Computed values

Within PET-OMAD-S (machine-learned potential), CuAu-ordered CuInTe<sub>2</sub> is found to have a VRH shear modulus G of 17.43 GPa, a VRH Young's modulus of 46.70 GPa and a relative total energy (P3m1 phase taken as zero) of -44.83 meV/atom. In experiments on CuInTe2 (chalcopyrite, I-42d), the Young's modulus is 64 GPa (ultrasound).

Within MACE-MPA-0 (machine-learned potential), IrCoSi2 (space group Pmc21) is found to have a VRH shear modulus G of 86.06 GPa, a VRH Young's modulus of 223.8 GPa, a VRH Poisson's ratio of 0.301, a longitudinal wave velocity of the polycrystalline aggregate of 5.550 km/s, a v<sub>t</sub> (polycrystal) of 2.963 km/s and a Θ<sub>D</sub> (elastic) of 418.9 K.

Within PET-OMat-S (machine-learned potential), Cs2Ge2Cl3Br3 (space group Cm) is found to have a VRH shear modulus G of 4.91 GPa, a VRH Young's modulus of 12.31 GPa, a VRH Poisson's ratio of 0.253, a longitudinal wave velocity of the polycrystalline aggregate of 2.080 km/s, a v<sub>t</sub> (polycrystal) of 1.196 km/s and a Θ<sub>D</sub> (elastic) of 119.1 K.

InAlAsSb (space group #25) (on the lattice of GaAlAsSb) was studied in MACE-MPA-0 (machine-learned potential), where its VRH shear modulus G equals 21.72 GPa and its VRH Young's modulus equals 60.01 GPa.

Within MACE-MPA-0 (machine-learned potential), rock-salt ScN is found to have a VRH shear modulus G of 164.3 GPa, a VRH Young's modulus of 383.8 GPa, an elastic constant C<sub>11</sub> of 387.7 GPa, an elastic constant C<sub>12</sub> of 94.82 GPa, an elastic constant C<sub>44</sub> of 177.5 GPa and a VRH Poisson's ratio of 0.168.

Within PET-OMAD-S (machine-learned potential), Ba<sub>2</sub>Ag<sub>2</sub>CS (space group #187) is found to have a VRH shear modulus G of 18.55 GPa, a VRH Young's modulus of 49.94 GPa, an elastic constant C<sub>11</sub> of 87.92 GPa, an elastic constant C<sub>12</sub> of 61.55 GPa, an elastic constant C<sub>13</sub> of 33.40 GPa and an elastic constant C<sub>33</sub> of 68.37 GPa.

CsTlBr<sub>2</sub> (space group #164) was studied in PET-MAD-S 1.6 (machine-learned potential), where its VRH shear modulus G equals 5.53 GPa, its VRH Young's modulus equals 14.79 GPa, its elastic constant C<sub>11</sub> equals 18.43 GPa, its elastic constant C<sub>12</sub> equals 12.26 GPa, its elastic constant C<sub>13</sub> equals 12.60 GPa and its elastic constant C<sub>33</sub> equals 25.95 GPa.

Within r2SCAN+D3(BJ), trigonal Te is found to have a VRH shear modulus G of 16.09 GPa, a VRH Young's modulus of 39.14 GPa, an elastic constant C<sub>11</sub> of 31.74 GPa, an elastic constant C<sub>12</sub> of 7.26 GPa, an elastic constant C<sub>13</sub> of 22.50 GPa and an elastic constant C<sub>33</sub> of 71.93 GPa. When it is measured, the shear modulus is 16.7 GPa (polycrystal, 298 K), the Young's modulus is 41.3 GPa (298 K, crystallographic direction not reported), the C11 is 32.57 GPa (single crystal), the C12 is 8.45 GPa (single crystal), the C13 is 24.9 GPa (single crystal) and the C33 is 72 GPa.

TlCl (space group #225) was studied in GGA-PBE, where its VRH shear modulus G equals 7.07 GPa, its VRH Young's modulus equals 18.81 GPa, its elastic constant C<sub>11</sub> equals 37.41 GPa, its elastic constant C<sub>12</sub> equals 8.94 GPa and its elastic constant C<sub>44</sub> equals 4.25 GPa. In the lab, TlCl (CsCl type, Pm-3m) shows a shear modulus of 9.24 GPa (300 K, Hill average from single-crystal constants, ultrasonic pulse). In the lab, TlCl (Pm-3m) shows a Young's modulus of 25 GPa.

Within MACE-MPA-0 (machine-learned potential), TiCSi<sub>2</sub>O<sub>8</sub> (space group #5) is found to have a VRH shear modulus G of 33.02 GPa and a VRH Young's modulus of 70.11 GPa.

Within PET-OMAD-S (machine-learned potential), Zn<sub>3</sub>MoN<sub>4</sub> (space group #26) is found to have a VRH shear modulus G of 49.52 GPa, a VRH Young's modulus of 130.4 GPa, a max. Γ phonon freq. (computed cell) of 863.9 1/cm, an energy relative to the ordered Pmn21 structure of 140.6 meV/atom, a VRH Poisson's ratio of 0.316 and a longitudinal wave velocity of the polycrystalline aggregate of 5.609 km/s.

Within PET-MAD-S 1.6 (machine-learned potential), VMoSi<sub>2</sub> (space group #47) is found to have a VRH shear modulus G of 78.33 GPa, a VRH Young's modulus of 205.0 GPa, a VRH Poisson's ratio of 0.309, a longitudinal wave velocity of the polycrystalline aggregate of 6.703 km/s, a v<sub>t</sub> (polycrystal) of 3.526 km/s and a Θ<sub>D</sub> (elastic) of 494.5 K.

Within r²SCAN, beta-HgS (space group #216) is found to have a VRH shear modulus G of 13.95 GPa, a VRH Young's modulus of 38.74 GPa, an elastic constant C<sub>11</sub> of 67.18 GPa, an elastic constant C<sub>12</sub> of 53.07 GPa, an elastic constant C<sub>44</sub> of 21.97 GPa and a VRH Poisson's ratio of 0.388. When it is measured, the C11 is 81.3 GPa (β, 300 K), the C12 is 62.2 GPa (cubic) and the C44 is 26.4 GPa (cubic).

trigonal Mg<sub>3</sub>Sb<sub>2</sub> (on the lattice of Mg3Bi2) was studied in LDA, where its VRH shear modulus G equals 13.20 GPa, its VRH Young's modulus equals 35.14 GPa, its elastic constant C<sub>11</sub> equals 66.34 GPa, its elastic constant C<sub>12</sub> equals 30.56 GPa, its elastic constant C<sub>13</sub> equals 14.01 GPa and its elastic constant C<sub>33</sub> equals 64.48 GPa. Experimentally, unstrained Mg3Sb2 (P-3m1) has a shear modulus of 15.7 GPa (resonant ultrasound spectroscopy) and a Young's modulus of 41 GPa (approximate value).

cubic ZrO<sub>2</sub> (space group #225) was studied in SevenNet-0 (machine-learned potential), where its VRH shear modulus G equals 93.14 GPa, its VRH Young's modulus equals 245.6 GPa, its elastic constant C<sub>11</sub> equals 445.3 GPa, its elastic constant C<sub>12</sub> equals 115.9 GPa, its elastic constant C<sub>44</sub> equals 62.36 GPa and its VRH Poisson's ratio equals 0.319. Measurements on it find a Young's modulus of 200 GPa (cubic, ceramic, 293 K), a C11 of 410 GPa (cubic, single crystal), a C12 of 110 GPa (cubic, single crystal), a C44 of 60 GPa (cubic, single crystal, Y2O3-stabilised, 4-20 wt% Y2O3) and a Poisson's ratio of 0.31 (cubic, 298 K). Measurements on ZrO2 (monoclinic, P21/c) find a shear modulus of 97 GPa (polycrystal, extrapolated to zero porosity).

Within PET-OMAD-S (machine-learned potential), TaW<sub>4</sub>CN<sub>4</sub> (space group #187) is found to have a VRH shear modulus G of 160.4 GPa, a VRH Young's modulus of 418.4 GPa, an elastic constant C<sub>11</sub> of 565.5 GPa, an elastic constant C<sub>12</sub> of 217.4 GPa, an elastic constant C<sub>13</sub> of 250.7 GPa and an elastic constant C<sub>33</sub> of 649.3 GPa.

Fe<sub>3</sub>Au (space group #221) was studied in EAM (force field), where its VRH shear modulus G equals 40.82 GPa, its VRH Young's modulus equals 111.0 GPa, its elastic constant C<sub>11</sub> equals 156.1 GPa, its elastic constant C<sub>12</sub> equals 118.5 GPa, its elastic constant C<sub>44</sub> equals 68.07 GPa and its VRH Poisson's ratio equals 0.359.

MnMg<sub>4</sub>S<sub>5</sub> (space group #156) was studied in SevenNet-l3i5 (machine-learned potential), where its VRH shear modulus G equals 18.17 GPa, its VRH Young's modulus equals 49.26 GPa, its elastic constant C<sub>11</sub> equals 84.00 GPa, its elastic constant C<sub>12</sub> equals 48.16 GPa, its elastic constant C<sub>13</sub> equals 40.97 GPa and its elastic constant C<sub>33</sub> equals 84.74 GPa.

Mn2PAs (space group P-6m2) was studied in SevenNet-l3i5 (machine-learned potential), where its VRH shear modulus G equals 48.45 GPa, its VRH Young's modulus equals 125.8 GPa, its elastic constant C<sub>11</sub> equals 147.8 GPa, its elastic constant C<sub>12</sub> equals 86.04 GPa, its elastic constant C<sub>13</sub> equals 81.81 GPa and its elastic constant C<sub>33</sub> equals 140.6 GPa.

Within PET-OMAD-S+D3(BJ) (machine-learned potential), Cd7S4Se3 (space group R3m) is found to have a VRH shear modulus G of 14.54 GPa, a VRH Young's modulus of 40.40 GPa, an elastic constant C<sub>11</sub> of 86.06 GPa, an elastic constant C<sub>12</sub> of 51.02 GPa, an elastic constant C<sub>13</sub> of 45.88 GPa and an elastic constant C<sub>33</sub> of 91.53 GPa.

PdIr3Ge2Si2 (space group Pm) was studied in SevenNet-l3i5 (machine-learned potential), where its VRH shear modulus G equals 39.86 GPa and its VRH Young's modulus equals 110.0 GPa.

Hg<sub>4</sub>STe<sub>3</sub> (space group #25) was studied in GGA-PBEsol, where its VRH shear modulus G equals 13.86 GPa, its VRH Young's modulus equals 37.68 GPa, its VRH Poisson's ratio equals 0.360, its longitudinal wave velocity of the polycrystalline aggregate equals 2.837 km/s, its v<sub>t</sub> (polycrystal) equals 1.328 km/s and its Θ<sub>D</sub> (elastic) equals 140.0 K.

Within PET-OMat-S (machine-learned potential), InAlSb<sub>2</sub> (space group #115) is found to have a VRH shear modulus G of 22.41 GPa, a VRH Young's modulus of 57.27 GPa, an elastic constant C<sub>11</sub> of 77.88 GPa, an elastic constant C<sub>12</sub> of 18.83 GPa, an elastic constant C<sub>13</sub> of 33.09 GPa and an elastic constant C<sub>33</sub> of 61.09 GPa.

wurtzite SiGe was studied in GFN1-xTB (tight binding), where its VRH shear modulus G equals 38.13 GPa, its VRH Young's modulus equals 97.93 GPa and its relative total energy (Pmc21 phase taken as zero) equals 28.30 meV/atom.